First-principles data

(100) Ni₂Fe₃ surface in C2/m, slab thickness = 11.3 Å by AM05 (remark: doubtful: it includes the strain energy of another functional's geometry) → specific surface energy 2.86 J/m^2
WTaS₂Se₂ in P-6m2, neutral vacant Ta site (Va_Ta), 24-atom supercell, elemental reference states by DFT-r2SCAN (remark: doubtful: it includes the strain energy of another functional's geometry) → E_f 5.73 eV
Ru₄GeSi₃ in R3, In substitutional on Ge (In_Ge), 1-in-4 replacement by DFT-PBEsol → substitution energy 1.56 eV
(110) Ti₄CN₃ surface in P4/mmm, slab thickness = 8.5 Å by DFT-PBE → average nearest-neighbor distance 2.049 Å, z_max − z_min of the slab's atomic positions 6.609 Å, minimum distance between any two atoms 1.945 Å
GeSb₂S₂Te₂ in R3m, 2D form, layer count 1 by HSE03 (remark: doubtful) → CBM depth below vacuum 5.45 eV
(11-20) WSiC₂ surface in R3m, slab thickness = 6.2 Å by DFT-r2SCAN → ionization potential 4.76 eV
(0001) Ni₉PtFe₂ surface in P-3m1, slab thickness = 12.4 Å by SevenNet-0 (machine-learned potential) → specific surface energy 1.90 J/m^2
Nb₃Ta₃Co₂S₁₂ in P321 by PET-OMat-S (machine-learned potential) → formation energy from the elements -1.00 eV per atom
bcc Fe in Im-3m, (110) surface, 5.9 Å film by DFT-PBEsol → specific surface energy 2.93 J/m^2; vs lab value: Fe (bcc, Im-3m): mean surface energy 2.1 J/m²
Rh₃ScB in Pm-3m by DFT-PBE → density of states within about 0.4 eV of the Fermi energy 0.533 states/eV per atom
GeBiSbTe₄ in R3m, 2D form, layer count 1 by vdW-DF-cx (remark: doubtful: it includes the strain energy of another functional's geometry) → formation energy from the elements -0.10 eV per atom
MoTaS₃Se in P3m1, I substitutional on S (I_S) (site 1 of 3), 1-in-12 replacement by DFT (LDA) → density of states within about 0.4 eV of the Fermi energy 0.250 states/eV per atom
KBiS₂ (potassium bismuth sulfide) in R-3m by DFT-r2SCAN → cell volume per atom 27.3 Å³/atom; vs lab value: volume 27.18 Å³/atom (293 K, diffraction)
C54 titanium digermanide in Fddd by optB88-vdW → density of states within about 0.2 eV of the Fermi energy 0.373 states/eV per atom
Ga₂InAlSb₂As₂ in Pm by DFT-r2SCAN → formation energy from the elements -0.31 eV per atom
SnSSe in P-3m1, neutral Sn self-interstitial (Snᵢ), 24-atom supercell, elemental reference states by MACE-MPA-0 (machine-learned potential) (remark: doubtful: it includes the strain energy of another functional's geometry) → E_f 0.95 eV